Compound & Symmetry & Case & Functional & Remark & Result & measured \\
\hline
LaAlSi$_2$(10$\bar{1}$3) surface & P$\bar{3}$m1 & - & r²SCAN & - & E$_{surf}$ 0.92 J/m^2 & - \\
chalcopyrite LiGaSe$_2$ & - & - & HSE06+D3 & - & cell volume per atom 22.1 Å^3/atom & LiGaSe2 (Pna21): volume = 22.98 Å³/atom (diffraction) \\
CsCl-type RuSi & Pm-3m & (211) surface & r2SCAN+rVV10 & - & vacuum work function 4.67 eV & - \\
PaHfTc$_2$(210) surface & Fm$\bar{3}$m & - & r2SCAN+rVV10 & - & vacuum work function 3.61 eV & - \\
InP, doped with 10^15.4 cm⁻³ Zn, grown at 480 °C with anion share 0.8 & - & - & our DFT code (r2SCAN) & - & log₁₀(p/cm⁻³) 15.40; acceptor level measured from the valence-band edge 0.0331 eV; decimal logarithm of the solubility in atoms per cubic centimetre 17.74; dopant supersaturation -0.498 eV & - \\
Ba$_3$SiO$_5$ & I4/mcm & - & PBEsol & - & computed electronic band gap 3.45 eV & - \\
perovskite KMgH$_3$ & - & - & HSE06 & - & computed electronic band gap 3.58 eV & - \\
LaCuOSe & P4/nmm & (102) surface & the study of adsorption in HSE06+D4 (starting from r2SCAN+rVV10's structures) & - & energy of adsorption of CO from the D4-corrected HSE06 hybrid functional -0.58 eV & - \\
CuAlO$_2$ co-doped with 10^20.3 cm⁻³ Mg and 10^16 cm⁻³ Ag and grown at 1100 °C with an anion share of 0.2 and a Cu share of 0.9 & - & - & VASP (PBEsol with hybrid band edges) & in holes, at the solubility limit & log10 of the doping limit per cubic centimeter 17.48 & - \\
NbO$_2$Br & Pnma & - & r2SCAN+rVV10 & - & cell volume per atom 17.3 Å^3/atom & - \\
SmRh$_2$Si$_2$ & I4/mmm & - & r²SCAN & - & cell volume per atom 16.6 Å^3/atom & - \\
LiPbP$_3$O$_9$ & P$\bar{1}$ & - & HSE06 & - & cell volume per atom 13.1 Å^3/atom & volume = 12.63 Å³/atom (diffraction) \\
B2 PdBe & Pm-3m & - & PBE & - & computed electronic band gap 0.00 eV & - \\
KAcRh$_4$As$_4$ & C2/m & - & r2SCAN+rVV10 & - & cell volume per atom 20.2 Å^3/atom & - \\
BaAl$_4$(110) surface & I4/mmm & - & r²SCAN & - & E$_{surf}$ 0.93 J/m^2 & - \\
10^18.3 cm⁻³ Li-doped ZnO from growth at 1300 °C and anion share 1 & - & - & HSE (33% exact exchange) defect energies in mass-action equations & - & Fermi level E$_F$ at T = 300 K 0.518 eV; log₁₀(compensating charge density/cm⁻³) 17.86; decimal logarithm of the solubility in atoms per cubic centimetre 20.74; dopant supersaturation -0.576 eV & - \\